Calculated properties

Calculations on a nanosheet of BiInSe<sub>2</sub>Te (space group R3m) (3L) with PBE+D3(BJ) (remark: doubtful) yield a valence band maximum below the vacuum level of 5.30 eV.
With WC, we obtain for Mg substituting for Ti (8-fold site) in Ti5Ge3 (space group P63/mcm) (1 in 20) a density of states within about 0.4 eV of the Fermi energy of 0.744 states/eV per atom.
With WC, we obtain for K<sub>2</sub>Na<sub>3</sub>Ag<sub>3</sub>Se<sub>4</sub> (space group Cm) (remark: doubtful: it includes the strain energy of another functional's geometry) a formation energy from the elements of -0.70 eV per atom.
Calculations on a nanosheet of Sb<sub>2</sub>Se<sub>3</sub> (space group Pnma) (2L) with BLYP+D3 yield a valence band maximum below the vacuum level of 5.05 eV. As measured, Sb2Se3 (orthorhombic, Pbnm setting, Pnma) has an ionisation energy of 5.13 eV ((100) face, XPS valence band edge and secondary electron cut-off).
With LDA, we obtain for Zr<sub>2</sub>CN (space group P4/mmm) (remark: doubtful: it includes the strain energy of another functional's geometry) a formation energy from the elements of -1.65 eV per atom.
Calculations on SiO<sub>2</sub> (space group I-4) with optB88-vdW yield a computed direct band gap of 6.157 eV. As measured, SiO2 (P42/mnm) has an optical gap of 8.75 eV (single crystal, 290 K, optical absorption threshold).
With PBE, we obtain for neutral interstitial Au (Au<sub>i</sub>) in Au<sub>6</sub>Cu (space group R-3m) (Cu-rich limit, 28-atom supercell) a formation enthalpy of 2.19 eV.
Calculations on a neutral Al vacancy (site 1 of 2) in GaAl2N3 (space group P3m1) (24-atom cell, from the pure elements) with PET-OMat-S (machine-learned potential) yield a formation enthalpy of 8.89 eV.